Computed values

GaSeF (space group No. 58), two-dimensional (2D) nanosheet, 1 layer / r²SCAN+D3(BJ) / electron affinity (EA) 4.3 eV
Mn₆Ge₂P(101̄0) surface (space group No. 189), 10.9 Å film / HSEsol / total magnetic moment per atom 2.3 μ_B/atom
ordered Ge₀.₂₅Si₀.₇₅ (space group No. 25), neutral silicon vacancy (next to 2 Ge and 2 Si), 32-atom cell / r²SCAN / average displacement of first-nearest-neighbor atoms away from the defect site -0.194 Å / maximum host-atom displacement 0.275 Å
Mn2RhSe4 (space group P1), neutral H interstitial, 35-atom cell / r²SCAN / DOS within ~0.4 eV of E_F 0.345 states/eV per atom / near-E_F spin polarization -33.98 % / total magnetic moment per cell 3.619 μ_B / largest on-site spin moment 4.295 μ_B
L21 NbRu₂Al, niobium-site bismuth, 1 in 8 / AM05 (remark: doubtful: it includes the strain energy of another functional's geometry) / ΔE_sub 2.5 eV
La₃Ga₃Ge (space group No. 44) / r²SCAN / DOS within ~0.2 eV of E_F 0.640 states/eV per atom
Ti₃In₂(0001) surface (space group No. 166), 9.8 Å film / r²SCAN (remark: doubtful: it includes the strain energy of another functional's geometry) / E_surf 1.9 J m⁻²
FeSeO4 (space group Pmn21) / r²SCAN+rVV10 (remark: not the ground state; doubtful: it includes the strain energy of another functional's geometry) / ΔH_f -0.9 eV per atom
Sr4SnSiO8 (space group F222) / PBEsol / cell volume per atom 16 Å3/atom
NiGeO₃(0001) surface (space group No. 148), 4.5 Å film / HSE06 / total magnetic moment per atom 0.4 μ_B/atom
Ni₃Ag₃Sn₂ (space group No. 166) / MACE-MPA-0 (machine-learned potential) / minimum optical phonon frequency ω_min at the Γ point (imaginary modes negative) 46.09 cm^-1
Ru₂FeAl (space group No. 123), neutral iron-on-aluminum antisite defect, 32-atom cell / PBEsol+DMFT / largest persistent d-electron local moment in the paramagnet 2.582 μ_B / largest unscreened (instantaneous) d-shell local moment 2.832 μ_B
WZ InAs, indium-site niobium, 1 in 18 / r²SCAN / a-axis length 4.311 Å / unit-cell parameter c 7.081 Å / average nearest-neighbor distance at the 4-coordinate dopant site 2.562 Å / volume change per atom 0.047 %
NaLiTa2S4 (space group P-3m1), (11-20) surface, 8.3 Å film / r²SCAN+D3(BJ)-ATM / electron affinity (EA) 3.5 eV
ordered Zr₃Ga₀.₅Al₀.₅ (space group No. 187), neutral zirconium vacancy (site 1 of 2), 24-atom cell, from the pure elements / r²SCAN / E_form 1.9 eV
thortveitite (Sc₂Si₂O₇), scandium-site tantalum, 1 in 6 / HSE06 (remark: doubtful: it includes the strain energy of another functional's geometry) / ΔE_sub 5.5 eV
InGa₅Te₃Se₃ (space group No. 8) / MACE-MPA-0+D3(BJ) (machine-learned potential) / bulk modulus 26 GPa
HfZr3Se6 (space group R3) / PET-MAD-S 1.6 (machine-learned potential) / cell volume per atom 24 Å3/atom
AuAg2In (space group I4/mmm) / LDA / calculated energy band gap 0.0 eV
WMoS4 (space group Pc), sheet, 2 layers / HSE06+D3 / ionisation energy 5.9 eV
KBiSe₂(112̄0) surface (space group No. 160), 6.3 Å film / HSE06 / E_surf 0.4 J m⁻²
La₃Co₂Ni₄(010) surface (space group No. 12), 4.0 Å film / HSE06 / workfunction 3.1 eV
LaScPt₂Zn (space group No. 119) / rev-vdW-DF2 / DOS within ~0.2 eV of E_F 0.732 states/eV per atom
monoclinic CsSnCl₃(001) surface (space group No. 14), 15.3 Å film / LDA / ionisation energy 6.1 eV; vs lab value: CsSnCl3 (Pm-3m): ionisation energy = 6.44 eV (film, UPS aligned with DFT DOS)
NbPtCu₄ (space group No. 216), neutral copper vacancy, 24-atom cell / r²SCAN / average displacement of first-nearest-neighbor atoms away from the defect site -0.133 Å / maximum host-atom displacement 0.157 Å
Mg₂PdO₄ (space group No. 74), neutral magnesium vacancy (4-fold site), 56-atom cell, from the pure elements / r²SCAN / E_form 8.6 eV
CaNi₂SiAs(100) surface (space group No. 107), 6.0 Å film / PBEsol / workfunction 4.0 eV
NbVB(100) surface (space group No. 139), 9.9 Å film / SCAN+rVV10 / DOS within ~0.2 eV of E_F 0.639 states/eV per atom
CaPb(110) surface (space group No. 123), 15.1 Å film / HSE06 / DOS within ~0.2 eV of E_F 0.440 states/eV per atom
CdZnIn₄O₈ (space group No. 160), neutral cadmium-on-zinc antisite defect, 56-atom cell / HSE06 / calculated largest spacing between adjacent energy levels near the Fermi level 1.974 eV / calculated HOMO-LUMO gap 1.974 eV
TaReSi (space group No. 157), neutral rhenium-on-silicon antisite defect (6-fold site), 27-atom cell / rev-vdW-DF2 / DOS within ~0.4 eV of E_F 0.549 states/eV per atom
Ti6Cu4In3Pb3 (space group Amm2) / HISS (remark: doubtful: the cell and its end members may not have kept one structure) / excess enthalpy over a mechanical mixture of P6̄2m Ti₃Cu₂In₃ and P6̄2m Ti₃Cu₂Pb₃ 4.591 meV per atom